Computed values

VWSi₄ [C2/m], +1% uniaxial strain along [010]; r2SCAN; electronic DOS in a window of about ±0.2 eV centered on the Fermi energy: 0.307 states/eV per atom; strain energy per atom: 1.038 meV per atom; σ_uniaxial (tensile > 0): 2.588 GPa
InB5N6 [Cm]; LAK (remark: doubtful); harmonic average of the effective mass of holes over crystal directions: 1.162 m₀
Sr₂PbTiO₆ [P4/mmm]; PBEsol; calculated E_gap: 0.34 eV
BaPbZr2O6 [P4/mmm], -3% uniaxial strain along [110]; PET-OMat-S (machine-learned potential); strain energy per atom: 8.932 meV per atom; σ_uniaxial (tensile > 0): -6.384 GPa
Si₂GeO₆ [C222]; HSE06@PBE; calculated minimum direct band gap: 6.398 eV
phosphorus [Cmce], +1.6% biaxial strain in the (010) plane; PBE+D4; mean atomic volume: 18.2 A^3/atom [observed: unstrained P (Cmce): volume 19.03 Å³/atom (293 K, diffraction)]
Zr₂Al [I4/mcm], +1.6% biaxial strain in the (001) plane; PBEsol; electronic DOS in a window of about ±0.2 eV centered on the Fermi energy: 1.066 states/eV per atom; strain energy per atom: 3.383 meV per atom; average in-plane stress (σxx + σyy)/2 (tensile > 0): 1.656 GPa
MnTe [Fm-3m], +1% biaxial strain in the (111) plane; HSE06 (remark: not the ground state; doubtful: the k-mesh, or the interpolation on it, may be too coarse); magnetization M: 2.48 μ_B/atom
NbW₂GeSi₅ [Cm]; r2SCAN; a-axis lattice constant: 8.605 Å; cell length b: 3.243 Å; c: 9.787 Å; density: 8.838 g/cm^3; average nearest-neighbor distance: 2.624 Å; cell angle beta (conventional cell): 112.1 °
carbon, freestanding sheet, +1.2% biaxial strain in its plane; TPSS; vacuum work function: 4.24 eV
LaCr₂BO₆ [R32], +0.75% shear strain between [1-100] and [0001]; PBE; largest atomic spin magnetic moment: 2.546 Bohr magnetons; strain energy per atom: 0.060 meV per atom; shear component of the stress tensor: 0.239 GPa
ordered Cd₀.₅Hg₀.₅Te [P6̄m2], started as P-6m2; r2SCAN; mean atomic volume: 35.3 A^3/atom